First-principles data

zirconium molybdenum nitride ZrMoN2 in P-3m1, No. 164
functional: SevenNet-l3i5 (machine-learned potential)
G_VRH: 87.46 GPa
VRH Young's modulus: 241.3 GPa
C11: 411.2 GPa
C12: 239.7 GPa
C13: 320.6 GPa
C33: 496.6 GPa

La2MnAlO6 in P4/mmm
functional: PBEsol
cell parameter a: 3.819 Å
lattice parameter c: 7.578 Å
crystal density: 6.848 g/cm3
average nearest-neighbor distance: 2.050 Å
min. Al–1NN distance: 1.859 Å
maximum first-shell Al–neighbour separation r_max: 1.909 Å

ordered Sn0.75Si0.25O2 in C2, No. 5
functional: SevenNet-l3i5 (machine-learned potential)
mean atomic volume: 13.4 A^3/atom

ordered W0.75Mo0.25 in Pm-3m, No. 221
functional: LDA
electronic DOS in a window of about ±0.2 eV centered on the Fermi energy: 1.151 states/eV per atom
average vF: 4.314 10⁵ m/s

GeSi5N8 in R-3m, +1.5% biaxial strain in the (0001) plane
functional: mBJ
calculated band gap Eg: 3.59 eV

Mo2S3Se in P3m1, -3% uniaxial strain along [0001]
functional: PBE+D3(BJ)
mean transverse normal strain: 0.170 %

ordered ZnSe0.5S0.5 in P-4m2, No. 115, (001) plane strained biaxially by -1%
functional: Stillinger-Weber (force field)
remark: without LO-TO splitting
top zone-centre optical mode: 445 cm-1

trirutile Ta2VO6, non-spin-polarized
functional: PBEsol
remark: doubtful
ΔE with respect to the FM-initialized state: 462.7 meV per V atom

RuSe2 in Pnnm, -2.4% uniaxial strain along [010]
functional: TASK
calculated band gap Eg: 0.87 eV
experiment: unstrained RuSe2 (Pa-3): band gap 0.9 eV

zirconium tantalum germanide ZrTaGe2 in Pmm2, No. 25, lattice parameters set to TiTaGe2 values
functional: PBE
electronic DOS in a window of about ±0.2 eV centered on the Fermi energy: 0.447 states/eV per atom
average vF: 5.883 10⁵ m/s

aluminum nitride AlN, -1% [0001] uniaxial strain
functional: HSE03
calculated smallest valence-to-conduction band gap at the same k-point: 5.278 eV
experiment: unstrained AlN (wurtzite, P63mc): band gap 6.2 eV (298 K)

copper oxide CuO in P42/mmc, No. 131, (001) plane strained biaxially by -1.5%
functional: PBE
cell parameter a: 2.900 Å
lattice parameter c: 5.221 Å
crystal density: 6.017 g/cm3
average nearest-neighbor distance: 1.951 Å
min. O–1NN distance: 1.951 Å
maximum first-shell O–neighbour separation r_max: 1.951 Å
experiment: unstrained CuO (C2/c): density 6.43 g/cm³ (specific gravity)

PtPdTeSe3 in Pc, No. 7
functional: LDA
electronic DOS in a window of about ±0.4 eV centered on the Fermi energy: 0.290 states/eV per atom

MnZnPBr in R3m, No. 160
functional: LDA
average vF: 2.712 10⁵ m/s
highest spin moment of any atom: 4.061 μB

GeBi4Te7 in P-3m1, No. 164
functional: rev-vdW-DF2
mean atomic volume: 33.3 A^3/atom

gallium indium phosphide Ga5InP6 in P3m1, No. 156
functional: PET-OMat-S (machine-learned potential)
mean atomic volume: 21.8 A^3/atom

K3NaCr2O8 in P-3m1
functional: PET-OMat-S+D3(BJ) (machine-learned potential)
mean atomic volume: 15.9 A^3/atom
experiment: volume 15.96 Å³/atom (diffraction)

cubic CaTiO3, under 12 GPa
functional: PBEsol
mean atomic volume: 10.7 A^3/atom
experiment: CaTiO3 (Pnma) at ambient pressure: volume 11.17 Å³/atom (298 K, diffraction)

Cr3NiBi4 in P-3m1, on the lattice of Cr3NiSb4
functional: LAK
electronic DOS in a window of about ±0.2 eV centered on the Fermi energy: 0.340 states/eV per atom
spin polarisation of the electronic states near the Fermi level: 60.52 %
highest spin moment of any atom: 3.582 μB

ordered Sc0.5Al0.5N in R-3m, No. 166
functional: PBE
mean atomic volume: 10.0 A^3/atom

MgHg3Zn2Te6 in P3m1
functional: PET-OMat-S (machine-learned potential)
remark: without LO-TO splitting
top zone-centre optical mode: 260 cm-1

ordered PtNiGe0.5Si1.5 in Pm, No. 6
functional: MS2
electronic DOS in a window of about ±0.2 eV centered on the Fermi energy: 0.304 states/eV per atom

H2ZrTeO6 in R-3, No. 148
functional: r2SCAN
CBM effective mass: 1.03 mₑ

AlSb in F-43m
functional: HSE06@PBE
calculated smallest valence-to-conduction band gap at the same k-point: 2.362 eV
experiment: smallest direct gap 2.3 eV (zincblende, 295 K, critical point E0, electroreflectance)